When Mn$_2$AlGa$_2$ (Cmmm, #65) is calculated with GGA-PBEsol, the net spin moment is 1.01 Bohr magnetons per atom.
When FeCo$_3$Si$_4$ (R3, #146) is calculated with GGA-PBEsol, the net spin moment is 0.11 Bohr magnetons per atom.
We ran GGA-PBE on γ′-TiCo$_3$ and found that its net spin moment is 0.67 Bohr magnetons per atom.
When Sr$_3$HfMn$_2$O$_9$ (P4/mmm, #123) is calculated with LAK (remark: not the ground state), the net spin moment is 0.41 Bohr magnetons per atom.
When Mn$_2$Au$_3$Ni$_3$ (P$\bar{4}$m2, #115) is calculated with GGA-PBE, the net spin moment is 1.16 Bohr magnetons per atom.
When LiVF$_4$ (I4$_1$md, #109) is calculated with GGA-PBEsol, the net spin moment is 0.33 Bohr magnetons per atom.
When FeCl$_2$ (iron dichloride) (C2/m, #12) (uniaxial strain ε = +1.5% along [010]) is calculated with GGA-PBEsol (remark: not the ground state), the net spin moment is 0.00 Bohr magnetons per atom. In the lab, unstrained FeCl2 (R-3m) shows a saturation moment per atom of 1.467 μB (single crystal, in a saturating field, 4.2 K, saturation magnetisation above the metamagnetic transition).
We ran WC on cubic LaCoO3 (Pm-3m) (at 2.5 GPa) (remark: doubtful) and found that its net spin moment is 0.31 Bohr magnetons per atom. In experiments on LaCoO3 (perovskite, pseudocubic), the saturation moment per atom is 0.7 μB (10 K, per Co, at 25 kOe in plane; epitaxial film, tensile-strained on SrTiO3/Si(100), SQUID magnetometry).